DFT results

We ran DD-r2SCANH on a neutral Pb-on-S antisite defect (site 1 of 5) in Pb8S5Se3 in Pm (supercell size: 32 atoms) (remark: doubtful: the moment doesn't fit the electron count, so bands are partly filled on this k-mesh) and found that its theoretical highest occupied to lowest unoccupied eigenvalue gap is 0.000 eV, its total magnetic moment per cell is 1.75 Bohr magnetons and its largest on-site spin moment is 0.448 Bohr magnetons. When Cr substituting for Ge in CaGeO3 perovskite in Pnma (1 in 8) is calculated with GGA-PBEsol, the theoretical highest occupied to lowest unoccupied eigenvalue gap is 0.044 eV. We ran HSE on a Ta substitutional on Cd in CdAs2 in I4122 (on 1 of 8 sublattice sites) (remark: doubtful: the moment doesn't fit the electron count, so bands are partly filled on this k-mesh) and found that its theoretical highest occupied to lowest unoccupied eigenvalue gap is 0.000 eV, its total magnetic moment per cell is 2 Bohr magnetons and its largest on-site spin moment is 1.116 Bohr magnetons. We ran DD-RSH-CAM on a neutral H interstitial in BaTiN2 in P4/nmm (32-atom cell) and found that its theoretical highest occupied to lowest unoccupied eigenvalue gap is 0.000 eV. When a Cu substitutional on Ni (16-fold site) in AuBe5-type UNi5 (on 1 of 20 sublattice sites) is calculated with GGA-PBEsol (remark: doubtful: the moment doesn't fit the electron count, so bands are partly filled on this k-mesh), the theoretical highest occupied to lowest unoccupied eigenvalue gap is 0.000 eV. When a neutral Br vacancy (1-fold site) in TeBr4 in C2/c (30-atom cell) is calculated with HSE06+D3(BJ), the theoretical highest occupied to lowest unoccupied eigenvalue gap is 1.420 eV, the total magnetic moment per cell is 1 Bohr magnetons and the largest on-site spin moment is 0.377 Bohr magnetons. When a N substitutional on O (site 1 of 3) in Rb2NaMnO4 in P21/m (on 1 of 16 sublattice sites) is calculated with GGA-PBEsol, the theoretical highest occupied to lowest unoccupied eigenvalue gap is 0.178 eV. We ran DFT-LDA on Hg substituting for Ga (site 4 of 5) in InGa5As3Sb3 in Cm (20% Hg) and found that its theoretical highest occupied to lowest unoccupied eigenvalue gap is 0.000 eV. We ran SOGGA on InGa5Al2Sb8 in P1 and found that its theoretical highest occupied to lowest unoccupied eigenvalue gap is 0.019 eV. We ran rVV10 on a Tl substitutional on In (site 3 of 3) in In3Ga3Se5Te in P3m1 (on 1 of 9 sublattice sites) and found that its theoretical highest occupied to lowest unoccupied eigenvalue gap is 0.018 eV. We ran HSE on a neutral Si vacancy defect (site 5 of 8) in GeSi11 in Fmm2 (supercell size: 36 atoms) (remark: doubtful: the moment doesn't fit the electron count, so bands are partly filled on this k-mesh) and found that its theoretical highest occupied to lowest unoccupied eigenvalue gap is 0.000 eV, its total magnetic moment per cell is 1 Bohr magnetons and its largest on-site spin moment is 0.186 Bohr magnetons. In the lab, RbUO3 (Pm-3m) shows an ordered moment of 0.2 μB (for U, low-temperature neutron powder diffraction). When cubic perovskite RbUO3 is calculated with HSE, the theoretical highest occupied to lowest unoccupied eigenvalue gap is 3.401 eV and the largest on-site spin moment is 0.879 Bohr magnetons. We ran r²SCAN on a neutral Bi vacancy defect (site 1 of 2) in MnBi2GeS6 in R3 (supercell size: 30 atoms) (remark: not the ground state; doubtful: the cells may differ in a second way, such as a distortion that only some of them made, so their differences needn't come from the stated change) and found that its theoretical highest occupied to lowest unoccupied eigenvalue gap is 0.072 eV. When a Ge substitutional on As (site 4 of 6) in InAl4BAs6 in P3m1 (on 1 of 24 sublattice sites) is calculated with r²SCAN (remark: doubtful: the moment doesn't fit the electron count, so bands are partly filled on this k-mesh), the theoretical highest occupied to lowest unoccupied eigenvalue gap is 0.000 eV. We ran TM on a neutral Ga vacancy defect (next to 2 P and 2 Sb) in Ga8P5Sb3 in R3 (supercell size: 32 atoms) and found that its theoretical highest occupied to lowest unoccupied eigenvalue gap is 0.000 eV. When As substituting for N (site 7 of 8) in Ga2AlB5N8 in R3m (12.5% As) is calculated with GGA-PBEsol, the theoretical highest occupied to lowest unoccupied eigenvalue gap is 0.000 eV. We ran HSE on a neutral Pd vacancy defect (6-fold site) in Pd3ZnO6 in Cmmm (supercell size: 40 atoms) and found that its theoretical highest occupied to lowest unoccupied eigenvalue gap is 0.500 eV, its total magnetic moment per cell is 4 Bohr magnetons and its largest on-site spin moment is 0.584 Bohr magnetons. We ran optPBE-vdW on neutral interstitial Cd in Cd3Zn2S2Te3 in Imm2 (supercell size: 30 atoms) and found that its theoretical highest occupied to lowest unoccupied eigenvalue gap is 0.000 eV. When a neutral Ge vacancy defect (site 2 of 3) in SnGe3S2Se2 in R3m (supercell size: 32 atoms) is calculated with DFT-LDA, the theoretical highest occupied to lowest unoccupied eigenvalue gap is 0.000 eV. When Co substituting for In in spinel CdIn2O4 in Fd-3m (12.5% Co) is calculated with r2SCAN-L, the theoretical highest occupied to lowest unoccupied eigenvalue gap is 0.491 eV. We ran r²SCAN on a neutral Sn vacancy (site 2 of 2) in Zn3Al2Sn3N8 in P-4 (32-atom cell) and found that its theoretical highest occupied to lowest unoccupied eigenvalue gap is 0.000 eV. We ran N12 on PtAgO2 in C2/m and found that its theoretical highest occupied to lowest unoccupied eigenvalue gap is 0.123 eV. When a Te substitutional on Sb (site 3 of 4) in In6PAsSb4 in P1 (on 1 of 8 sublattice sites) is calculated with HSE, the theoretical highest occupied to lowest unoccupied eigenvalue gap is 0.000 eV. We ran HSE on Y3RuI3 in P21/m and found that its theoretical highest occupied to lowest unoccupied eigenvalue gap is 0.162 eV. We ran GGA-PBEsol on a Sn substitutional on Sb (site 6 of 8) in In2Ga3Al3Sb8 in P1 (on 1 of 16 sublattice sites) and found that its theoretical highest occupied to lowest unoccupied eigenvalue gap is 0.000 eV. When an As substitutional on O in Sr4IrO6 in R-3c (on 1 of 24 sublattice sites) is calculated with HSE, the theoretical highest occupied to lowest unoccupied eigenvalue gap is 1.063 eV, the total magnetic moment per cell is 3 Bohr magnetons and the largest on-site spin moment is 0.562 Bohr magnetons. When W substituting for Sn in 2H-SnS2 in P-3m1 (1 in 9) is calculated with r2SCAN+rVV10, the theoretical highest occupied to lowest unoccupied eigenvalue gap is 0.179 eV. We ran HSE on N substituting for O (2-fold site) in Rb3NaRu2O8 in P-3m1 (1 in 24) and found that its theoretical highest occupied to lowest unoccupied eigenvalue gap is 1.626 eV, its total magnetic moment per cell is 11 Bohr magnetons and its largest on-site spin moment is 1.135 Bohr magnetons. When a neutral Cd vacancy defect (next to 3 S and 1 Se) in Cd3Hg3S4Se2 in P3m1 (supercell size: 36 atoms) is calculated with DFT-LDA (remark: doubtful: the moment doesn't fit the electron count, so bands are partly filled on this k-mesh), the theoretical highest occupied to lowest unoccupied eigenvalue gap is 0.000 eV. When an Al substitutional on Mo (next to 4 Se and 2 Te) in a sheet of Mo2VSe5Te (on 1 of 6 sublattice sites) is calculated with HSEsol (remark: doubtful: the moment doesn't fit the electron count, so bands are partly filled on this k-mesh), the theoretical highest occupied to lowest unoccupied eigenvalue gap is 0.000 eV, the total magnetic moment per cell is 0.997 Bohr magnetons and the largest on-site spin moment is 1.310 Bohr magnetons. When In substituting for Bi (next to 2 S and 4 Te) in Bi2Sb4STe8 in P1 (1 in 4) is calculated with rVV10, the theoretical highest occupied to lowest unoccupied eigenvalue gap is 0.195 eV. We ran HISS on In3AlN2P2 in Amm2 and found that its theoretical highest occupied to lowest unoccupied eigenvalue gap is 0.175 eV.